DFT results

- alpha-quartz SiO2 (P3221): BKS (force field) mean atomic volume 12.7 A^3/atom; vs measured: volume = 12.56 Å³/atom (diffraction)
- Pb4 Se5 Sn1 (R-3m, rhombohedral): PBEsol mean atomic volume 28.0 A^3/atom
- In1 Ni2 Zr2 (P4/mbm, tetragonal): SevenNet-l3i5 (machine-learned potential) mean atomic volume 17.5 A^3/atom
- O4 Rh1 Ta1 (I41md, tetragonal): SevenNet-l3i5+D3(BJ) (machine-learned potential) mean atomic volume 11.4 A^3/atom
- Ba1 O6 Sr1 Ti2 (Fm-3m, cubic): RPBE mean atomic volume 13.0 A^3/atom
- Al3 Cu1 (Pm-3m, cubic): PBEsol mean atomic volume 14.8 A^3/atom
- Nb7 W1 (Im-3m, cubic): MACE-MPA-0 (machine-learned potential) mean atomic volume 17.9 A^3/atom
- cubic K2CrF6 (Fm-3m): LAK mean atomic volume 14.3 A^3/atom
- tetragonal rutile VO2: PBE mean atomic volume 10.0 A^3/atom; vs measured: volume = 9.77 Å³/atom (diffraction)
- cubic spinel ZnIn2S4: PBE mean atomic volume 22.1 A^3/atom; vs measured: volume = 21.21 Å³/atom (diffraction)
- Co1 Ni4 Pt2 Ru1 Si8 (Cm, monoclinic): PET-OMat-S (machine-learned potential) mean atomic volume 13.2 A^3/atom
- In1 S1 (P63/mmc, hexagonal): PBE+D3(BJ) mean atomic volume 26.4 A^3/atom; vs measured: In1 S1 (Pnnm): volume = 23.29 Å³/atom (diffraction)
- Cd4 S1 Te3 (Pm, monoclinic): PBEsol mean atomic volume 31.6 A^3/atom
- O3 S1 Zr2 (Pmn21, orthorhombic): SevenNet-l3i5 (machine-learned potential) mean atomic volume 12.3 A^3/atom
- clausthalite (PbSe): SevenNet-0 (machine-learned potential) mean atomic volume 30.1 A^3/atom; vs measured: volume = 28.71 Å³/atom (diffraction)
- Al1 As2 Ga2 Sb1 (Imm2, orthorhombic): PBEsol mean atomic volume 24.7 A^3/atom
- Ag2 Br1 Cl1 (P4/mmm, tetragonal): PET-OMAD-S+D3(BJ) (machine-learned potential) mean atomic volume 20.7 A^3/atom
- Ge1 Si1 Ti1 (C2/c, monoclinic): PBEsol mean atomic volume 14.7 A^3/atom
- rock-salt ScS (Fm-3m): r2SCAN mean atomic volume 17.8 A^3/atom; vs measured: volume = 17.23 Å³/atom (diffraction)
- Ca2 N1 (R-3m, rhombohedral): PBEsol mean atomic volume 23.3 A^3/atom; vs measured: volume = 24.02 Å³/atom (298 K, diffraction)
- SnSiGe2O8 (P2/m): SevenNet-0 (machine-learned potential) mean atomic volume 10.0 A^3/atom
- Zr2SnSiO8 (I-4m2): SevenNet-0 (machine-learned potential) mean atomic volume 12.5 A^3/atom
- Ag1 Au2 Ca3 P1 Sb2 (Pm, monoclinic): PBEsol mean atomic volume 22.0 A^3/atom
- Hf1 O10 Sc2 Y2 Zr1 (Cm, monoclinic): r2SCAN mean atomic volume 14.5 A^3/atom
- Al1 As6 Ga3 In2 (P31m, trigonal): LDA mean atomic volume 24.2 A^3/atom
- Ge2 Hf1 Si2 Ti1 (C2, monoclinic): PET-OMat-S (machine-learned potential) mean atomic volume 16.2 A^3/atom
- Ca2PbTiO6 (I4/m): LDA+U mean atomic volume 12.3 A^3/atom
- S1 Se3 Sr4 (Pm-3m, cubic): SevenNet-l3i5+D3(BJ) (machine-learned potential) mean atomic volume 29.3 A^3/atom
- Cd3 Se1 Te2 (P31m, trigonal): Stillinger-Weber (force field) mean atomic volume 31.8 A^3/atom
- La1 Na1 Ni2 O4 (Amm2, orthorhombic): PBE mean atomic volume 13.5 A^3/atom
- Cl3 Ge1 I3 In1 Tl1 (R3m, rhombohedral): LDA mean atomic volume 29.5 A^3/atom
- CuAu-ordered InGaSb2: PBE mean atomic volume 33.7 A^3/atom